Zn3O in P3m1 by r²SCAN -> E_f -0.6 eV per atom
AuCrMg2 in Fm-3m by r²SCAN -> E_f -0.2 eV per atom
tetragonal copper chromite in I41/amd by r2SCAN+U -> E_f -1.9 eV per atom [lab value: formation enthalpy = -1293 kJ/mol (298 K)]
TiV6CrRu8 in Pm-3m by r²SCAN -> E_f -0.3 eV per atom
ordered Sn0.25Ge0.25Si0.5 in R32, nonmagnetic calculation by r²SCAN -> E_f 0.1 eV per atom
tungsten diselenide (WSe2) in Pnma by r²SCAN -> E_f -0.5 eV per atom [lab value: WSe2 (P63/mmc): formation enthalpy = -185.3 kJ/mol, or -0.6402 eV/atom (298 K)]
Ti6CN in P-31c by r²SCAN -> E_f -0.8 eV per atom
OsNa2F7 in P21/c by r²SCAN -> E_f -2.4 eV per atom
CuBiO3 in R3c by r²SCAN -> E_f -0.9 eV per atom
In2TeS5 in P21/c by r2SCAN+rVV10 -> E_f -0.5 eV per atom
MoWO5 in P21 by r2SCAN+rVV10 -> E_f -2.2 eV per atom
NbLaO in P4/nmm by r²SCAN -> E_f -1.6 eV per atom